Simulation summary

According to rev-vdW-DF2, the point defect v(Se)× (next to 3 W) in NbWSe4 (niobium tungsten selenide) [P-6m2] (24-atom supercell) has a mean outward shift of the defect site's first shell of neighbours of -0.066 Å and a largest shift of a host atom of 0.082 Å. At the DFT-r2SCAN level, the (001) surface of zabuyelite (lithium carbonate) (11.2-Å-thick slab) shows a computed smallest direct gap of 5.857 eV. When bulk Li2CO3 (C2/c) is measured, the optical gap is 7.5 eV (roughly, between 7.1 and 7.6 eV by the onset's assumed shape, at 295 K, by reflection electron energy loss spectroscopy).